Computed values

| formula | space group | case | theory | remark | result | measured |
|---|---|---|---|---|---|---|
| Co2PtCu4 | P1 | - | BEEF-vdW | - | density of states within about 0.2 eV of the Fermi energy 0.823 states/eV per atom; near-E_F spin polarization -62.27 %; maximum local spin moment 1.690 Bohr magnetons | - |
| MnCoIn | I4mm | - | HSE | - | density of states within about 0.2 eV of the Fermi energy 0.215 states/eV per atom; near-E_F spin polarization 9.88 %; maximum local spin moment 3.860 Bohr magnetons | - |
| LaPd4Zn | Cmmm | - | HSE | - | density of states within about 0.2 eV of the Fermi energy 0.251 states/eV per atom | - |
| Pt8Ag | I4/mmm | - | LDA (VWN) | - | density of states within about 0.2 eV of the Fermi energy 1.161 states/eV per atom | - |
| Mg5Pd4Ni | P4/mmm | - | r²SCAN+SOC | doubtful | density of states within about 0.2 eV of the Fermi energy 0.315 states/eV per atom | - |
| BaPbScTiO6 | F-43m | - | PBEsol+U | - | density of states within about 0.2 eV of the Fermi energy 0.642 states/eV per atom; maximum local spin moment 0.000 Bohr magnetons | - |
| La2InO2 | I4/mmm | - | GGA-PBEsol | doubtful: the average over energy may be far from the value at the Fermi level itself, and can even change the other way | density of states within about 0.2 eV of the Fermi energy 0.977 states/eV per atom | - |
| Eu3SnZnTe5 | R3m | biaxial ε_∥ = +1.5%, (0001) plane | r²SCAN | doubtful: the average over energy may be far from the value at the Fermi level itself, and can even change the other way | density of states within about 0.2 eV of the Fermi energy 0.963 states/eV per atom; near-E_F spin polarization 95.08 % | - |
| NiInSn | F-43m | - | GGA-PBEsol | - | density of states within about 0.2 eV of the Fermi energy 0.367 states/eV per atom; average electron speed at the Fermi level 9.374 10⁵ m/s; G_VRH 43.65 GPa; isotropic Young's modulus in the Voigt–Reuss–Hill (VRH) scheme 113.4 GPa; C11 159.0 GPa; C12 61.32 GPa | - |
| Mn2AgAl3 | P4/mmm | uniaxial [001] strain of -4.5% | WC | - | density of states within about 0.2 eV of the Fermi energy 0.575 states/eV per atom; near-E_F spin polarization -43.25 %; maximum local spin moment 1.857 Bohr magnetons; magnetocrystalline anisotropy energy (positive for an easy axis) 0.089 meV per atom; uniaxial magnetocrystalline anisotropy constant K_u (positive for easy axis) 1.049 MJ/m³; orbital magnetic moment of the most magnetic element 0.045 Bohr magnetons | - |
| WRh2Al | P4/mmm | biaxial ε_∥ = -1%, (100) plane | LDA | - | density of states within about 0.2 eV of the Fermi energy 0.288 states/eV per atom; average electron speed at the Fermi level 6.370 10⁵ m/s; energy difference ΔE with respect to the unstrained lattice 4.870 meV per atom; half-trace of the in-plane stress tensor (compression negative) -5.765 GPa | - |
| CoPt3Al2 | P4mm | - | optB88-vdW | - | density of states within about 0.2 eV of the Fermi energy 0.679 states/eV per atom | - |
| MgTiCdGa | Pmmm | - | HSE | - | density of states within about 0.2 eV of the Fermi energy 0.321 states/eV per atom; average electron speed at the Fermi level 6.301 10⁵ m/s | - |
| Mg2LiCd3Cu2 | C222 | - | r²SCAN | - | density of states within about 0.2 eV of the Fermi energy 0.226 states/eV per atom | - |
| FeAu | P4/mmm | - | r²SCAN | - | density of states within about 0.2 eV of the Fermi energy 0.571 states/eV per atom; near-E_F spin polarization -57.59 %; maximum local spin moment 3.160 Bohr magnetons | FeAu (P4/mmm): ordered moment 2.5 μB (film, for Fe) |
| Hf2TiMo3C2 | P3m1 | on the lattice of Hf2TiCr3C2 | GGA-PBEsol | - | density of states within about 0.2 eV of the Fermi energy 0.884 states/eV per atom | - |